Sc₄CSeS₂ [P2/m, No. 10]; PET-MAD-S 1.6 (machine-learned potential); GH: 71.65 GPa; E_Hill: 172.4 GPa; ν (Hill average): 0.203; polycrystalline longitudinal sound velocity: 6.911 km s⁻¹; transverse acoustic velocity vT in polycrystalline form: 4.219 km s⁻¹; elastic-constant Debye temperature TD: 536.6 K
rutile GeO₂, -2% uniaxial strain along [110]; B3LYP; computed bandgap: 4.10 eV; vs measured: unstrained GeO2 (rutile, P42/mnm): optical gap = 5.35 eV (direct-allowed transition)
AgGaSTe [I2₁2₁2₁, No. 24]; SevenNet-l3i5 (machine-learned potential); elastic-constant Debye temperature TD: 174.1 K
antiperovskite Sc3InN [Pm-3m]; DFT (PBEsol); cell volume per atom: 17.3 Å^3/atom; vs measured: volume = 17.60 Å³/atom (diffraction)
Cd4Zn3S5Te2 [R3m], at 1.5 GPa; r2SCAN meta-GGA; lowest zone-center optical phonon frequency (negative if imaginary): 15.34 cm-1
La5YAu4Li2 [I4mm]; r2SCAN+SOC; computed bandgap: 0.00 eV
PtZnF₄ [I4̄, No. 82]; vdW-DF3-opt1; E_form: -1.58 eV/atom
NaRa₂O₆Br [Fm3̄m, No. 225]; TM; E_form: -1.52 eV/atom
CaMg₃C₄N₈ [R3̄m, No. 166]; r2SCAN meta-GGA; average lattice thermal conductivity at 300 K: 10.11 W/m·K; phonon thermal conductivity perpendicular to the c-axis at 300 K: 9.998 W/m·K; c-axis component of the lattice thermal conductivity tensor at 300 K: 10.34 W/m·K; direction-averaged lattice contribution to the thermal conductivity at 300 K with every element isotopically pure: 10.23 W/m·K
MgScZr [I4mm, No. 107]; r2SCAN meta-GGA; intrinsic resistivity at 300 K: 43.4 μΩ·cm
Mg₄LiAg₂ [R3̄m, No. 166], on the lattice of Mg4PdAg2; HSE06 hybrid DFT; electronic DOS in a window of about ±0.2 eV centered on the Fermi energy: 0.316 states/eV per atom
CdZn₃S₄ [P4̄m2, No. 115]; r2SCAN+D4; εs: 8.7
Al₄TeSeS₂ [R3m, No. 160], at 1 GPa; rVV10 (remark: without LO-TO splitting); highest Γ-point phonon frequency: 453 cm-1
MgHgS₂ [R3m, No. 160]; PBEsol0; computed bandgap: 2.27 eV
Ba₂AgAuO₄ [C2/m, No. 12], +3.38% shear strain between [100] and [001]; rev-vdW-DF2 (remark: without LO-TO splitting); highest Γ-point phonon frequency: 537 cm-1
CuGeSbTe [R3m, No. 160], +3.6% shear strain between [0001] and [11-20]; DFT (PBEsol) (remark: without LO-TO splitting); highest Γ-point phonon frequency: 231 cm-1
In₃GaAlP₅ [Imm2, No. 44]; optB88-vdW (remark: doubtful: it includes the strain energy of another functional's geometry); E_form: -0.35 eV/atom
LaInO [P4/nmm]; r2SCAN meta-GGA; electronic DOS in a window of about ±0.4 eV centered on the Fermi energy: 0.408 states/eV per atom
ZnCd3S2Se2 [R3m]; r2SCAN meta-GGA; E_form: -0.66 eV/atom
CuAuAl₂S₄ [I4̄, No. 82]; WC (remark: doubtful: it includes the strain energy of another functional's geometry); mixing energy relative to CuAlS₂ and AuAlS₂ in the I4̄2d structure: 2.444 meV per atom
SrTa2Pt2 [I4/mmm]; PET-OMat-S (machine-learned potential); E_form: -0.39 eV/atom
NaCuSe [Cmcm, No. 63], at 4 GPa; r2SCAN meta-GGA; εs: 9.7
NiGaSn [F4̄3m, No. 216]; DFT (PBEsol); cell volume per atom: 17.1 Å^3/atom
In2AlP2As [P3m1], -0.5% biaxial strain in the (0001) plane; DFT (PBEsol); computed minimum direct energy gap: 0.958 eV